DFT results

formula & space group & system & method & remark & result & experiment \\
\hline
ordered Mg$_{0.5}$Zn$_{0.5}$Se & #123 & - & WC & doubtful & electronic density of states near the Fermi level (within about 0.2 eV) 0.149 states/eV per atom & - \\
LaAu$_2$ & #191 & - & PBEsol & - & lowest q = 0 optical phonon frequency ν$_{opt}$ (minus sign if imaginary) 55.91 cm^-1 & - \\
face-centered cubic titanium & - & - & PBEsol & - & longitudinal wave speed c$_L$ in a polycrystal 5.849 km/s; S-wave velocity of the polycrystalline material 2.782 km/s; θ$_D$ from the mean sound velocity 364.6 K & Ti (P63/mmc): longitudinal speed of sound = 6260 m/s (293 K), transverse speed of sound = 3182 m/s, or 3.182 km/s (293 K); Ti (phase not stated): Debye temperature = 420 K (low temperature limit) \\
Y$_2$PTe$_2$Se & #164 & - & PBEsol & - & formation energy per atom -0.86 eV atom⁻¹ & - \\
LuGaPAs & Pmm2 & - & PBE0@PBE & - & theoretical E$_{gap}$ 1.58 eV & - \\
LiCaHGeO4 & P21 & - & MACE-MPA-0+D3(BJ) (machine-learned potential) & - & bulk elastic modulus 82 GPa & - \\
TaNbVC2 & R3m & +0.75% uniaxial strain along [0001] & r2SCAN & - & atomic volume 12.0 A^3/atom & - \\
ordered Ge$_{0.75}$Si$_{0.25}$ & #156 & +1.2% uniaxial strain along [1-100] & GFN1-xTB (tight binding) & - & E(ε) − E(0) 1.108 meV per atom; uniaxial stress σ (positive in tension) 1.225 GPa & - \\
hexagonal nickel monoselenide & - & -2% biaxial strain in the (0001) plane & PBEsol & - & a-axis lattice constant 3.579 Å; lattice constant c 5.217 Å; crystallographic density D$_x$ 7.898 g/cm^3; average nearest-neighbor distance 2.444 Å; minimum first-shell coordination distance d$_{min}$ of Se 2.444 Å; maximum first-shell Se–neighbour separation r$_{max}$ 2.444 Å & unstrained NiSe (NiAs type (β), P63/mmc): a = 3.67, c = 5.34 Å (X-ray powder diffraction); unstrained NiSe (hexagonal, P63/mmc): density = 7.2 g/cm³ (298 K) \\
CoNiSi$_2$ & #4 & -1% uniaxial strain along [100] & PBEsol & - & maximum first-shell Ni–neighbour separation r$_{max}$ 2.740 Å; mean strain normal to the load axis 0.327 % & - \\
P$_4$O$_3$S$_3$ & #5 & - & HSE06@PBE & - & theoretical minimum direct band gap 3.284 eV & - \\
Au & Fm-3m & - & r2SCAN & - & atomic volume 17.8 A^3/atom & volume = 16.88 Å³/atom (293 K, diffraction) \\
ordered AlAs$_{0.25}$Sb$_{0.5}$P$_{0.25}$ & #6 & - & PBEsol+D3(BJ) & - & hole eff. mass (directional harmonic avg.) 0.208 mₑ & - \\
KLiTe & #129 & -1.5% biaxial strain in the (001) plane & rev-vdW-DF2 & - & E(ε) − E(0) 1.743 meV per atom; mean in-plane stress σ$_∥$ (positive = tensile) -0.649 GPa & - \\
ordered Ge$_{0.75}$Si$_{0.25}$O$_2$ & #3 & +0.5% biaxial strain in the (001) plane & PET-OMat-S (machine-learned potential) & - & atomic volume 9.2 A^3/atom & - \\
Ga8P3NAs4 & R3m & +1.5% biaxial strain in the (0001) plane & GFN1-xTB (tight binding) & - & E(ε) − E(0) 3.983 meV per atom; mean in-plane stress σ$_∥$ (positive = tensile) 1.868 GPa & - \\